First-principles data

At the WC level, monoclinic cadmium zinc telluride CdZn5Te6 (#8) shows a theoretical bandgap of 0.96 eV.
According to r2SCAN meta-GGA, the (11-20) surface plane of trigonal NiAgCu2In2 intermetallic (#156) (6.6 Å film) has a theoretical bandgap of 0.00 eV.
According to HSE06 hybrid DFT, the (11-20) surface plane of rhombohedral SrMg2Zn2In2 intermetallic (#166) (4.6 Å film) has a workfunction of 3.67 eV.
At the HISS level, a (110)-cut slab of Fe3PtNi2 intermetallic (about 7 Å thick (on the ordered crystal's own axes), with Ru for the outermost Fe) shows a magnetic moment per atom of 1.72 μB/atom.
At the HSE06 hybrid DFT level, a Cl dopant on a Se site (Cl_Se) in monoclinic CuY4SeS2 (#10) (1 in 4) shows a mean density of states in a window of roughly ±0.4 eV centred on EF of 0.439 states/eV per atom.
According to DFT (PBEsol), monoclinic Co3Pt2Ni4 intermetallic (#12) has a B0 of 242 GPa.
At the r2SCAN+SOC level, the neutral Ti vacancy (V_Ti) in tetragonal lanthanum titanium aluminum germanide LaTiAlGe2 (#119) (25-atom cell) shows a mean density of states in a window of roughly ±0.4 eV centred on EF of 0.602 states/eV per atom.
In the lab, MnWO4 (P2/c) shows an ordered moment of 4.6 μB (for Mn, at a low temperature, by neutron powder diffraction, on a polycrystal). At the optPBE-vdW level, orthorhombic manganese tungsten oxide MnWO4 (#63) (remark: not the ground state) shows a max. atomic spin moment ms of 4.466 μ_B.